DFT results

Within MACE-MPA-0+D3(BJ) (machine-learned potential), MgZn2O3 (P3m1) is found to have an average volume per atom of 12.1 Å³ per atom.
Within PET-MAD-S 1.6 (machine-learned potential), Sr2CdAuZn4 (Pm) is found to have a B_0 of 48 GPa.
Within r2SCAN meta-GGA, ThTeF2 (Pmmn) is found to have a density of 8.468 g/cc, an average nearest-neighbor distance of 2.659 Å, a lattice parameter a of 4.210 Å, a b lattice parameter of 5.833 Å, a c lattice constant of 6.351 Å and an average nearest-neighbor distance at the 16-coordinate Te site of 3.447 Å.
Within PET-MAD-S 1.6 (machine-learned potential), BaGaGeF (P4/nmm) is found to have an elastic tensor component C44 of 16.21 GPa, a ν_H of 0.315, a longitudinal acoustic velocity (polycrystalline average) of 3.532 km s⁻¹, a speed of sound (shear waves, polycrystal) of 1.835 km s⁻¹ and a θ_D from elastic constants of 217.4 K.
Cd2BiCl (R3m) was studied in r2SCAN meta-GGA, where its formation energy equals -0.33 eV per atom.
Within SCAN+rVV10, Ag5Au2 (C2/m) (+2% biaxial strain in the (100) plane, other dimensions held) is found to have a density of states within about 0.2 eV of the Fermi energy of 0.269 states/eV per atom.
Within r²SCAN+rVV10, Ta2GaCl6 (C2/m) is found to have a density of states within about 0.2 eV of the Fermi energy of 0.090 states/eV per atom.
CdCoOS (P4/nmm) was studied in v2-sregTM, where its magnetization M equals 0.57 μB/atom.
CsLiSn4Cl10 (I422) was studied in MACE-MPA-0 (machine-learned potential) (remark: without LO-TO splitting), where its highest optical phonon frequency at Γ equals 249 1/cm.
Cd2HgS2Te (Cm) was studied in DFT (PBEsol), where its average volume per atom equals 27.9 Å³ per atom.
Mg2Ge3ZnS6 (P2/m) (P = 3 GPa) was studied in DFT-LDA, where its density of states within about 0.4 eV of the Fermi energy equals 0.061 states/eV per atom.
Pb3HgTe4 (P1) (P1 ordered phase, 46% dissimilar pairs) was studied in DFT (PBEsol), where its formation energy equals -0.27 eV per atom.
Sc3SbO3 (C2/m) was studied in DFT (PBEsol), where its density of states within about 0.4 eV of the Fermi energy equals 0.238 states/eV per atom.
C5H4N2Se2 (P2_1/m) was studied in DFT-LDA (remark: doubtful: it includes the strain energy of another functional's geometry), where its formation energy equals 0.06 eV per atom.
Within OFR2, hcp Al (P63/mmc) is found to have an average volume per atom of 15.9 Å³ per atom. In the lab, Al (Fm-3m) shows a volume of 16.60 Å³/atom (diffraction).
ErZrCo2 (Fm-3m) (+1.5% isotropic strain within the (110) plane) was studied in HISS, where its density of states within about 0.2 eV of the Fermi energy equals 0.350 states/eV per atom, its spin polarisation of the electronic states near the Fermi level equals 38.12 % and its maximum spin magnetic moment on a single atom equals 2.736 Bohr magnetons.